When PbSnO3 (Fd-3m) is measured, the volume is 15.39 Å³/atom (diffraction). MACE-MPA-0 (machine-learned potential) predicts that cubic perovskite lead metastannate has a volume of 14.0 Å³/atom.

r2SCAN gives Ag5In4Sn (Cm) a volume of 21.6 Å³/atom.